Crystal; Space group; Case; Theory; Remark; Calculated VBM–CBM gap [eV]; measured
Zn2InPN4; Pmn21, no. 31; -; DFT-LDA; -; 1.53; -
ordered Sn2HgS1.5Te1.5; Pm, no. 6; -; HSE06 hybrid DFT; -; 0.82; -
BaCdOS; P63mc; (11-20) surface, 6.3 Å film; HISS; -; 3.58; -
Pt2Fe3Si2; C2/m; -; HSE06 hybrid DFT; doubtful: it relaxed to a cell whose proportions differ from the given one's by over 8%; 0.00; -
Ag4ZnIn2; C2/m; (100) surface, 17.4 Å film; HSE06 hybrid DFT; -; 0.00; -
Fe3Ge; Fm-3m, no. 225; -; MS2; -; 0.00; -
Zn4SSe3; P3m1; (11-20) surface, 3.9 Å film; HISS; -; 4.25; -
ScS; P63/mmc; (11-20) surface, 7.2 Å film; r2SCAN meta-GGA; -; 0.00; bulk ScS (Fm-3m): band gap 0 eV (a metal, no gap)